Simulation summary

Within PBEsol, Ag₂K₂Se₄Ti (C222) is found to have an atomic volume of 26.7 Å³/atom.
Ge₂PdPt (Pmn2₁) ((001)-plane biaxial strain: +0.75%) was studied in HSE06, where its atomic volume equals 16.2 Å³/atom.
WPt4 (I4/m) (-1.2% biaxial strain in the (110) plane) was studied in PET-OMAD-S (machine-learned potential), where its atomic volume equals 14.8 Å³/atom.
Within rMS-RPBEl, FePt2Ni (P4/mmm) (+1.5% biaxial strain in the (001) plane) is found to have an atomic volume of 13.5 Å³/atom.
AlGa₃In₂Se₆ (P1) (P1 ordering) was studied in rev-vdW-DF2, where its atomic volume equals 26.5 Å³/atom.
Ti3Mn8Al (P3m1) was studied in PBEsol, where its atomic volume equals 12.0 Å³/atom.
Cl₆Cs₃Rh (R3̄) was studied in GAM, where its atomic volume equals 35.2 Å³/atom.
Within PET-MAD-S 1.6+D3(BJ) (machine-learned potential), brookite O₂Ti (uniaxial strain ∥ [100]: +1.5%) is found to have an atomic volume of 10.7 Å³/atom. Experiment gives unstrained O2Ti (Pbca) a volume of 10.72 Å³/atom (diffraction).
Co₂Cu₂In₃Sb₃ (P3m1) was studied in HSE06, where its atomic volume equals 19.3 Å³/atom.
PtSi₃TiW (Amm2) was studied in PBEsol, where its atomic volume equals 14.3 Å³/atom.
Ba₄BiO₆ (R3̄c) ((101̄0)-plane biaxial strain: +1.2%) was studied in PBEsol, where its atomic volume equals 18.8 Å³/atom.
Within SevenNet-0 (machine-learned potential), AsCs₂Tl (Amm2) (remark: doubtful: it relaxed to a cell whose proportions differ from the given one's by over 8%) is found to have an atomic volume of 45.2 Å³/atom.
Within vdW-DF2, C₄H₄N₆S₂ (C2/c) (at p = 8 GPa) is found to have an atomic volume of 9.6 Å³/atom. Measurements on C4H4N6S2 (C2/c) at ambient pressure find a volume of 11.82 Å³/atom (293 K, diffraction).
TiRu8 (I4/mmm) was studied in GFN1-xTB (tight binding), where its atomic volume equals 14.3 Å³/atom.
Zr6CuTe2 (P-62m) was studied in PET-MAD-S 1.6 (machine-learned potential), where its atomic volume equals 21.5 Å³/atom.
Within PBEsol, S₂Se₂Sn₅Te (R3m) (at p = 0.5 GPa) is found to have an atomic volume of 25.9 Å³/atom.